With r²SCAN, we obtain for the C_N defect (site 2 of 6) in zirconium titanium niobium nitride Zr4TiNbN6 in P3m1 (sublattice concentration 1/24) (remark: doubtful: the cells may differ in a second way, such as a distortion that only some of them made, so their differences needn't come from the stated change) an energy of substitution of 1.41 eV.
Calculations on the (001) surface of CoGe in Pnma (9.1 Å film) with GGA-PBEsol yield a theoretical electronic band gap of 0.00 eV. In experiments on bulk CoGe (P213), the band gap is 0 eV (metallic, no gap).
With MACE-MPA-0 (machine-learned potential), we obtain for BaSrS12 in C2 a max. Γ phonon freq. (computed cell) of 432.8 cm^-1 and a ΔE_mix vs. C2/c BaS6 and C2/c SrS6 of 1.623 meV per atom.
Calculations on AgHg3SbO6 in R-3c with GGA-PBEsol yield a Voigt–Reuss–Hill shear modulus of 22.89 GPa, a Young's modulus (Voigt–Reuss–Hill average) of 60.47 GPa, an elastic stiffness c11 of 83.75 GPa, an elastic stiffness c12 of 40.31 GPa, an elastic stiffness c13 of 37.17 GPa and an elastic stiffness c33 of 112.8 GPa.
With HSE12s, we obtain for the Li_Zn defect (next to 2 Au, 6 Mg and 2 Zn) in Mg3Au2Zn4 intermetallic in C2/m (sublattice concentration 1/16) a mean density of states in a window of roughly ±0.4 eV centred on EF of 0.265 states/eV per atom.
Calculations on the C_N defect in ZnAlNO in Pca2_1 (sublattice concentration 1/8) with r²SCAN+D3(BJ) yield a total magnetization of the cell of 1 μB and a largest local magnetic moment (spin contribution) of 0.448 μB.
With HSE, we obtain for the titanium vanadium indium carbide TiVInC in P6_3mc a mean density of states in a window of roughly ±0.2 eV centred on EF of 0.382 states/eV per atom.
With PET-OMat-S (machine-learned potential), we obtain for BaPb4TeS4 in Imm2 a max. Γ phonon freq. (computed cell) of 219.3 cm^-1.
With SCAN, we obtain for LuHOSe(010) surface in P2_1/m (7.8 Å thick film) a VBM depth below vacuum of 5.23 eV.
With GGA-PBEsol, we obtain for Ba2C2Cl in C2/c an E_f of -0.79 eV/atom.
With r²SCAN, we obtain for In5P3Sb2 in Imm2 an E_f of -0.29 eV/atom.
Calculations on the Vac_N[0] defect in CaLa2SbN in P4/mmm (simulation box of 40 atoms) with HSE yield a mean density of states in a window of roughly ±0.4 eV centred on EF of 0.544 states/eV per atom.
With GGA-PBEsol, we obtain for BaRhTeO6(11-20) surface in P312 (10.5 Å thick film) a conduction band minimum below the vacuum level of 4.93 eV.
Calculations on the calcium cobalt fluoride CaCoF4 in I4_1/a with GGA-PBEsol yield a net magnetization of 0.50 μ_B/atom.
Calculations on the Ge_Si[0] defect (site 6 of 8) in SnGeSi8 in P1 (simulation box of 30 atoms) with r²SCAN yield an average displacement of first-nearest-neighbor atoms away from the defect site of 0.035 Å and a largest host-atom relaxation distance of 0.037 Å.
With GGA-PBEsol, we obtain for the W_Sr defect in antiferrodistortive strontium titanate (sublattice concentration 1/8) (remark: doubtful: differences from other cells or methods may come from unequal k-meshes, smearings or other settings) a largest local magnetic moment (spin contribution) of 1.105 μB.
With DFT-LDA, we obtain for ScRuAl5 intermetallic in P4/mmm a mean density of states in a window of roughly ±0.4 eV centred on EF of 0.376 states/eV per atom.
Calculations on the Zn_Al[0] defect in Zn4Al3 intermetallic in P6_3/m (simulation box of 28 atoms) with MS-PBEl yield a mean density of states in a window of roughly ±0.4 eV centred on EF of 0.342 states/eV per atom.
Calculations on the Co_Al defect in MnAl12 intermetallic in Im-3 (doped with 8.33% cobalt) with r²SCAN yield a mean density of states in a window of roughly ±0.4 eV centred on EF of 0.458 states/eV per atom.
Calculations on the cesium rubidium magnesium bromide CsRb2MgBr5 in Immm with MACE-MPA-0 (machine-learned potential) (remark: without LO-TO splitting) yield a highest Γ-point phonon frequency of 170 cm^-1.
With HISS, we obtain for the (100) surface of potassium lithium sulfide KLiS in P4/nmm (4.3 Å thick film) a theoretical electronic band gap of 3.03 eV.
With HSE, we obtain for the Ag_Zn defect in ScPt6Zn intermetallic in P4/mmm (sublattice concentration 1/4) an energy of substitution of 2.10 eV.
With PBEsol+DMFT, we obtain for La438 (La4Ni3O8) in I4/mmm a long-time d-shell moment in the paramagnet (maximum over sites) of 0.486 μB and a largest instantaneous d-shell magnetic moment of 1.055 μB.
With GGA-PBEsol, we obtain for LuSc3Ni2Ga2 in I4mm an E_f of -0.56 eV/atom.
With r²SCAN+SOC, we obtain for the Ga_Sn defect (next to 2 Ag, 6 Cu and 4 Ni) in Ni4AgCu4Sn3 intermetallic in Cm (sublattice concentration 1/9) a mean density of states in a window of roughly ±0.4 eV centred on EF of 0.477 states/eV per atom.
With MACE-MPA-0 (machine-learned potential), we obtain for Lu4SnGeTe2 in I-4 a max. Γ phonon freq. (computed cell) of 180.0 cm^-1.
Calculations on the (001) surface of YNi4Sn6 in I-42m (4.6 Å film) with HSE12s (remark: doubtful: it includes the strain energy of another functional's geometry) yield a surface energy γ of 0.99 J/m^2.
With r²SCAN, we obtain for the Vac_Co[0] defect in Y2Co2Ga intermetallic in P4/mbm (30-atom host supercell, chemical potentials taken from the elemental phases) an E_form of -0.25 eV.
Calculations on the Zn_Mg defect in MgYRh intermetallic in Pnma (sublattice concentration 1/8) with MACE-MPA-0 (machine-learned potential) yield an energy of substitution of -0.13 eV.
Calculations on the (001) surface of Ti2Rh in I4/mmm (4.8 Å film) with GGA-PBEsol yield an electron work function of 3.82 eV.
With HSE, we obtain for BaYbLuNiO5 in Imm2 (remark: doubtful: the pseudopotential, basis or grid may have caused an error) a theoretical density of 8.754 g cm⁻³, a mean NN distance of 2.183 Å, a cell parameter a of 3.735 Å, a lattice parameter b of 5.673 Å, a c-axis lattice parameter of 11.17 Å and a mean interatomic distance between ytterbium and its 7 nearest neighbouring atoms of 2.306 Å.
With SevenNet-l3i5 (machine-learned potential), we obtain for Sc4Ru3Ga intermetallic in R-3m an atomic volume of 17.0 Å^3/atom.